Mg3Cd3S5Se (Pm), Ag substituting for Mg (site 3 of 3), 1 in 6 by HSE => calculated largest spacing between adjacent energy levels near the Fermi level 2.170 eV, calculated HOMO-LUMO gap 0.059 eV, max. atomic spin moment ms 0.212 μ_B
SiP (R3m), freestanding sheet, number of layers: 2 by HSE12 => calculated direct band gap 3.007 eV, hole effective mass (harmonic mean over directions) 4.349 m₀ [lab value: bulk SiP (Cmc21): band gap = 1.71 eV]
Ca2PbSnO6 (P21/c), (010) face, d_slab = 8.7 Å by r²SCAN => electron affinity 5.09 eV
Cs2MgCdSbAs (I212121) by mBEEF => volume per atom 35.1 Å3/atom